DFT results

DFT-PBE predicts that the (11-20) surface plane of CuNaCl2 (space group P3m1) (4.1 Å film) has an E_vac − E_VBM of 4.45 eV.
DFT-PBEsol gives a neutral Si vacancy (site 3 of 11) in GeSi11 (space group P3m1) (48-atom cell) an average displacement of first-nearest-neighbor atoms away from the defect site of -0.282 angstrom and a largest atomic shift in the host crystal of 0.587 angstrom.
DFT-PBE gives a neutral Ti vacancy in delta-TiN (32-atom cell) (remark: doubtful: the result may have an error that comes from the set-up or the analysis) a density of states within about 0.4 eV of the Fermi energy of 0.426 states/eV per atom.
SevenNet-0 (machine-learned potential) gives the (110) surface plane of B2 RhMn (4.2 Å film) a specific surface energy of 1.71 J m⁻².
r2SCAN+D3(BJ) predicts that a neutral O vacancy (site 3 of 8) in VS2O8 (space group R3) (33-atom cell, from the pure elements) (remark: doubtful: it includes the strain energy of another functional's geometry) has an E_f of 2.27 eV.
DFT-PBEsol gives neutral interstitial W in ReO3-type WO3 (32-atom cell) (remark: doubtful: the moment doesn't fit the electron count, so bands are partly filled on this k-mesh) a total spin magnetic moment of the cell of 3.027 μ_B and a largest on-site spin moment of 1.737 μ_B.
SevenNet-0 (machine-learned potential) gives NiAs-type VP (space group P63/mmc) an atomic volume of 13.4 Å3/atom. As measured, it has a volume of 13.62 Å³/atom (diffraction).
DFT-r2SCAN predicts that the (11-20) surface plane of GaInS3 (space group R3c) (9.5 Å film) has an E_vac − E_CBM of 5.28 eV.
PET-OMAD-S+D3(BJ) (machine-learned potential) predicts that a sheet of AlBr3 (space group C2/m) (3 layers) has a cleaving energy of 0.30 J m⁻².
DFT-PBEsol predicts that Co3TiHf2Ge2Si (space group Pm) has a density of states within about 0.4 eV of the Fermi energy of 0.682 states/eV per atom, a spin polarization near the Fermi level of 1.49 % and a ΔH_mix relative to Ti3Co3Ge2Si (P3) and Hf3Co3Ge2Si (P3) of -0.740 meV atom⁻¹.
DFT-r2SCAN gives O substituting for B in Mo3B (space group Cmcm) (1 in 6) a substitution energy of -0.35 eV.
DFT-PBEsol predicts that GaB2Al3N6 (space group P31m) has an atomic volume of 8.9 Å3/atom.